Calculated properties

| formula | space group | system | method | volume [Å³/atom] | expt. |
|---|---|---|---|---|---|
| HfZr2TiO8 | I-42m | - | GGA-PBEsol | 10.8 | - |
| SrPb3 | Pm-3m | - | LDA | 29.0 | SrPb3 (P4/mmm): volume = 30.84 Å³/atom (diffraction) |
| fcc Au | - | - | LDA | 16.5 | volume = 16.96 Å³/atom (diffraction) |
| HfZr2O6 | Immm | at 4 GPa | GGA-PBEsol | 10.6 | - |